GGA-PBEsol run on SrCa3Ga2 (P4mm) (remark: doubtful) finished: average DOS within approximately ±0.2 eV of the Fermi level = 0.743 states/eV per atom
GGA-PBEsol run on RhSn2 (I4/mcm), on the lattice of CoSn2 finished: average DOS within approximately ±0.2 eV of the Fermi level = 0.336 states/eV per atom, direction-averaged ω_p = 5.458 eV, Drude ħω_p (ab-plane component) = 5.890 eV, bare c-axis plasma frequency ω_p,c = 4.470 eV, mean ρ_0 × λ over crystal directions = 14.02 10⁻¹⁶ Ω m², basal-plane ρλ = 12.44 10⁻¹⁶ Ω m²
mBEEF run on Hf4BN (Cmmm) finished: average DOS within approximately ±0.2 eV of the Fermi level = 0.544 states/eV per atom
GGA-PBEsol run on FeCr2S4 (C2/m), biaxially strained by -0.8% in the (001) plane finished: average DOS within approximately ±0.2 eV of the Fermi level = 0.641 states/eV per atom, strain energy per atom = 1.596 meV per atom, average in-plane stress (σ_xx + σ_yy)/2 (tensile > 0) = -2.552 GPa
LDA (VWN) run on Ti2AgB2 (Cmmm) finished: average DOS within approximately ±0.2 eV of the Fermi level = 0.516 states/eV per atom
HSE06 run on L10 NiFe (P4/mmm) (remark: doubtful: it relaxed to a cell whose proportions differ from the given one's by over 8%) finished: average DOS within approximately ±0.2 eV of the Fermi level = 0.270 states/eV per atom, spin polarization near the Fermi level = -20.79 %, maximum local spin moment = 3.420 μB; vs observed: NiFe (alloy, Fm-3m): ordered moment = 2.6 μB (for Fe, neutron diffuse scattering)
WC run on ScTaB4 (P6/mmm), using the ScVB4 cell parameters finished: average DOS within approximately ±0.2 eV of the Fermi level = 0.142 states/eV per atom
GGA-PBEsol run on TiMnCoSn (F-43m) finished: average DOS within approximately ±0.2 eV of the Fermi level = 0.306 states/eV per atom, mean magnitude of the group velocity on the Fermi surface = 1.520 10⁵ m/s, VRH shear modulus G = 104.8 GPa, aggregate Young's modulus Y (VRH) = 267.3 GPa, elastic modulus C11 = 332.8 GPa, elastic modulus C12 = 130.7 GPa
PBEsol+SOC run on LiMnSb (P4/nmm) (remark: not the ground state) finished: average DOS within approximately ±0.2 eV of the Fermi level = 0.701 states/eV per atom, maximum local spin moment = 3.584 μB, maximum magnitude of the site-projected orbital moment = 0.049 μB
BLYP run on D022 VNi3 (I4/mmm), -0.8% uniaxial strain along [001] finished: average DOS within approximately ±0.2 eV of the Fermi level = 0.756 states/eV per atom, mean magnitude of the group velocity on the Fermi surface = 2.533 10⁵ m/s, strain energy per atom = 0.429 meV per atom, σ_uniaxial (tensile > 0) = -1.403 GPa
HSE06 run on NbPt (P4/nmm) finished: average DOS within approximately ±0.2 eV of the Fermi level = 0.482 states/eV per atom, mean magnitude of the group velocity on the Fermi surface = 5.988 10⁵ m/s, VRH shear modulus G = 57.11 GPa, aggregate Young's modulus Y (VRH) = 158.3 GPa, elastic modulus C11 = 337.6 GPa, elastic modulus C12 = 158.8 GPa
r²SCAN+SOC run on BaCuGaGe2 (I-4m2) finished: average DOS within approximately ±0.2 eV of the Fermi level = 0.230 states/eV per atom
LAK run on Ti2GeSi2 (Immm) finished: average DOS within approximately ±0.2 eV of the Fermi level = 0.305 states/eV per atom
SCAN+rVV10 run on WPtRu (P4/nmm), using the WPtCu cell parameters finished: average DOS within approximately ±0.2 eV of the Fermi level = 0.720 states/eV per atom
GGA-PBEsol run on MgTi2Pd3 (P4/mmm) finished: average DOS within approximately ±0.2 eV of the Fermi level = 1.013 states/eV per atom, VRH shear modulus G = 55.20 GPa, aggregate Young's modulus Y (VRH) = 146.5 GPa, elastic modulus C11 = 204.9 GPa, elastic modulus C12 = 85.68 GPa, elastic modulus C13 = 121.7 GPa
HSE06 run on Pt3Pd (I4/mmm) finished: average DOS within approximately ±0.2 eV of the Fermi level = 1.254 states/eV per atom, mean magnitude of the group velocity on the Fermi surface = 3.766 10⁵ m/s